PBE+U gives Ba4EuHf4S13 in I4/mmm an energy of formation of -2.13 eV per atom.

PBEsol predicts that YSc4N5 in I4/m (-2% biaxial strain in the (110) plane) has an energy relative to the unstrained cell of 13.98 meV/atom and a mean in-plane stress, positive in tension of -9.815 GPa.

SevenNet-0 (machine-learned potential) predicts that Cu₂Mn₂AsSb in P2₁/m, no. 11 (-1.5% uniaxial strain parallel to [100]) has an energy relative to the unstrained cell of 0.509 meV/atom and a uniaxial stress, positive in tension of -0.671 GPa.

PBE gives Ba2BiSbO6 in Fm-3m (+1.2% biaxial strain in the (001) plane) a volume of 16.5 Å³ per atom. Experiment gives unstrained Ba2BiSbO6 (Fm-3m) a volume of 15.79 Å³/atom (diffraction).

GFN1-xTB (tight binding) predicts that SiGe in R-3m (+1% uniaxial strain along [11-20]) (remark: doubtful: the gap is so narrow that the bands may be crossed or inverted) has a calculated band gap of 0.11 eV. Experimentally, Si0.5Ge0.5 (alloy, amorphous) has an optical gap of 1.43 eV (film, hydrogenated a-Si,Ge:H, about 50 at.% Ge, magnetron sputtered, Tauc plot).

PBE+D3(BJ) predicts that I-gold monobromide ((001) in-plane biaxial strain of -1.5%) has a calculated smallest direct gap of 1.666 eV.

PET-OMat-S (machine-learned potential) gives FeCoNi₂ in F-43m, no. 216 a volume of 11.1 Å³ per atom.

rSCAN predicts that TaNbC in P3m1, no. 156 (+2% uniaxial strain parallel to [1-100]) has a density of states within about 0.2 eV of the Fermi level of 0.255 states/eV per atom and a mean Fermi velocity of 3.570 10⁵ m/s.

PBE gives Ir₆MoSi₆ in P6/mmm, no. 191 a density of states within about 0.4 eV of the Fermi level of 0.460 states/eV per atom, a spin polarisation near the Fermi level of 14.29 % and a largest spin moment on one atom of 1.027 μB.

PBEsol predicts that AgCuIn in Cm, no. 8 has a lattice constant a of 13.44 Å, a lattice constant b of 4.468 Å, a lattice constant c of 7.924 Å, a density of 9.663 g/cm³, a mean distance to the nearest neighbour of 2.676 Å and a β of the conventional cell of 124.2 °.

PBE gives rock salt yttrium mononitride a bulk modulus of 158 GPa.

r2SCAN gives ferroelectric LN in R3c, no. 161 (remark: without LO-TO splitting) a top optical phonon of 889 cm⁻¹. In experiments on LiNbO3 (R-3), the highest zone-centre phonon is 738 cm⁻¹ (powder, Raman scattering).

LDA gives ZnSn₅Se₆ in Cmm2, no. 35 an energy of formation of -0.30 eV per atom.

PBE gives GeHf₅N₈ in Pm, no. 6 (remark: doubtful) a hole mass (harmonic mean over directions) of 1.999 m_e.

PBE gives Ta₂CrN₃ in P-62m, no. 189 a net moment of 0.25 μB per atom.

PBEsol gives TaNbCN in R3m, no. 160 a density of states within about 0.2 eV of the Fermi level of 0.293 states/eV per atom and a mean Fermi velocity of 7.676 10⁵ m/s.

PBEsol gives a freestanding sheet of MoReTe₄ a work function of 4.43 eV.

LAK predicts that rubidium nickel chloride in P6₃/mmc, no. 194 has a largest spin moment on one atom of 1.617 μB. Measurements on it find an ordered moment of 1.6 μB (for Ni, extrapolated to 0 K).

rigid-ion Morse (force field) predicts that MgZn₅O₆ in P3m1, no. 156 has a volume of 11.7 Å³ per atom.

MACE-MPA-0 (machine-learned potential) gives TaMo₃ in R-3m, no. 166 an energy of formation of -0.08 eV per atom.

rev-vdW-DF2 predicts that germanium in Ia-3, no. 206 ((111) in-plane biaxial strain of -1%) has a density of states within about 0.2 eV of the Fermi level of 0.209 states/eV per atom, an energy relative to the unstrained cell of 1.587 meV/atom and a mean in-plane stress, positive in tension of -1.146 GPa.

PET-OMat-S (machine-learned potential) gives orthorhombic platinum monogermanide ((001) in-plane biaxial strain of +0.75%) an energy relative to the unstrained cell of 1.155 meV/atom and a mean in-plane stress, positive in tension of 1.451 GPa.

PBEsol predicts that ZrMoP in P-62m, no. 189 ((0001) in-plane biaxial strain of -1.6%) has a density of states at the Fermi level of 0.486 states/eV per atom, an energy relative to the unstrained cell of 10.73 meV/atom and a mean in-plane stress, positive in tension of -6.785 GPa.

PET-OMat-S (machine-learned potential) predicts that Pb₃Ge₅ in Pm, no. 6 has a volume of 31.0 Å³ per atom.

PBEsol gives Cs2SrV4O12 in P4/mmm (at 3 GPa) a lattice constant a of 7.786 Å, a lattice constant c of 5.468 Å, a density of 3.753 g/cm³, a mean distance to the nearest neighbour of 1.876 Å, a shortest distance from V to its first shell of neighbours of 1.642 Å and a longest distance from V to its first shell of neighbours of 1.780 Å. Measurements on Cs2SrV4O12 (P4/mmm) at ambient pressure find a = 7.916, c = 5.58 Å (diffraction).

LDA predicts that Sn4GeSi7 in Cm (+2% uniaxial strain along [010]) has a volume of 24.0 Å³ per atom.

BLYP predicts that La₃Ir₂ in R-3, no. 148 has a density of states within about 0.4 eV of the Fermi level of 0.846 states/eV per atom.

PBEsol gives Rb₂MnTe₂ in Ibam, no. 72 (4 GPa) a longest distance from Te to its first shell of neighbours of 2.658 Å and a change in volume of -14.01 %.

GW (G0W0 from PBEsol) gives Ge₂CO₂ in I-4m2, no. 119 a calculated smallest direct gap of 2.845 eV.

HSEsol predicts that InMnCl3 in R3m (remark: not the ground state) has a net moment of 1.00 μB per atom.

MACE-MPA-0 (machine-learned potential) gives Mg₂NbO₄ in Imma, no. 74 a volume of 11.7 Å³ per atom.

PET-MAD-S 1.6 (machine-learned potential) predicts that WMo3N4 in P-3m1 (-1.5% uniaxial strain along [0001]) has an energy relative to the unstrained cell of 3.422 meV/atom and a uniaxial stress, positive in tension of -7.258 GPa.